With PET-MAD-S 1.6+D3(BJ) (machine-learned potential), we obtain for ordered Na0.75Li0.25S in P-3m1, #164 (-1.2% biaxial strain in the (0001) plane) a strain energy of 1.639 meV atom⁻¹ and a mean in-plane normal stress in the tension-positive convention of -1.133 GPa. Calculations on C15 ZrZn2 in Fd-3m with r²SCAN yield a DOS within ~0.2 eV of E_F of 1.243 states/eV per atom, a modulus of rigidity (Hill average) of 61.33 GPa, a VRH Young's modulus of 155.8 GPa, an elastic stiffness constant C11 of 193.6 GPa, an elastic stiffness constant C12 of 72.92 GPa and an elastic stiffness constant C44 of 62.00 GPa. Calculations on CaCoCrO4 in Pnma, #62 with PBE+U yield a total magnetic moment per atom of 0.00 Bohr magnetons per atom. Calculations on body-centered cubic ruthenium with GGA-PBE yield an average volume per atom of 14.2 A^3/atom. In the lab, Ru (P63/mmc) shows a volume of 13.57 Å³/atom (diffraction).